SnGeSb4Te4Se4, sheet
functional: DFT-r2SCAN
electron affinity: 4.59 eV

(11-20)-oriented Ga3AlAs2Sb2 surface [P3m1], 10.5 Å film
functional: PBE+D3
electron affinity: 3.77 eV

(11-20)-oriented CaCd2As2 surface [P-3m1], 8.9 Å film
functional: MS2
electron affinity: 3.77 eV

AgTcO4 [I41/a], (001) surface, 8.3 Å film
functional: DFT-PBE
electron affinity: 5.74 eV

NaO3Br [P213], (001) surface, 6.7 Å film
functional: DFT-PBEsol
electron affinity: 2.42 eV

(110)-oriented c-Si surface, 9.7 Å film, hydrogen-capped
functional: DFT-PBE
electron affinity: 3.64 eV

(100)-oriented Mg2ZnO3 surface [P21/m], 5.1 Å film
functional: DFT (LDA)
electron affinity: 5.73 eV

(110)-oriented B1 SrSe surface, 11.0 Å film
functional: PBE0@PBE
electron affinity: 1.78 eV
experimental value: SrSe (Fm-3m): electron affinity = 1.77 eV (temperature dependence of conductivity and thermionic emission)